Pd3In (space group P6_3/mmc) by DFT (LDA) → density of states within about 0.2 eV of the Fermi level 0.853 states/eV per atom
NbCuZn (space group P-6m2), lattice parameters set to NbIrZn values by DFT-PBEsol (remark: doubtful) → Drude plasma energy (in the basal plane) 3.120 eV
InSe (space group C2/m), +1.5% (100) biaxial strain by HSE06+D3 → calculated smallest direct gap 2.099 eV; vs experiment: unstrained InSe (rhombohedral, R3m): smallest direct gap = 1.35 eV
ZrCo2P2 (space group P-3m1), at 3 GPa by DFT-PBEsol → lowest optical phonon at the zone centre (negative if imaginary) 178.3 cm⁻¹
Al3As2Sb (space group P3m1) by SCAN → formation energy -0.44 eV per atom
L12 FePd3 (space group Pm-3m), at 2.5 GPa by DFT-r2SCAN → magnetic moment 1.10 μB per atom; vs experiment: FePd3 (Pm-3m) at ambient pressure: saturation moment per atom = 1.1 μB (magnetic induction)
Sn4GeTe5 (space group R-3m) by DFT-PBEsol → shear modulus (Hill average) 33.31 GPa, Young's modulus (Hill average) 81.42 GPa, elastic constant C11 90.73 GPa, elastic constant C12 19.19 GPa, elastic constant C13 36.17 GPa, elastic constant C33 75.01 GPa
CuAl (space group Pm-3m), +0.8% biaxial strain in the (001) plane by PET-OMat-S (machine-learned potential) → volume 13.2 Å³ per atom; vs experiment: unstrained CuAl (C2/m): volume = 14.03 Å³/atom (diffraction)
LaPdHgGa2 (space group I-4m2) by r²SCAN+SOC → volume 20.9 Å³ per atom
CoAuSn4 (space group P4/mmm) by MACE-MPA-0 (machine-learned potential) → volume 23.0 Å³ per atom
BaSnZnSb2 (space group Cmc21), at 3 GPa by DFT-PBEsol → density of states within about 0.2 eV of the Fermi level 0.242 states/eV per atom
LaCuS2 (space group P3m1), at 3 GPa by DFT-PBEsol → static dielectric constant 15.0
Eu3InO (space group Pm-3m) by LDA+U → calculated band gap 0.00 eV
Ba2PtH4 (space group I4/mmm) by DFT-HSE06 → formation energy -0.67 eV per atom
LaNbO4 (space group P2/c) by DD-r²SCANH → calculated band gap 5.58 eV; vs experiment: LaNbO4 (monoclinic fergusonite, C2/c): band gap = 4.35 eV (powder, UV-vis diffuse reflectance)
MgSnO3 (space group P2_1/m), uniaxial strain ε = -1.6% along [010] by DSH → calculated smallest direct gap 6.079 eV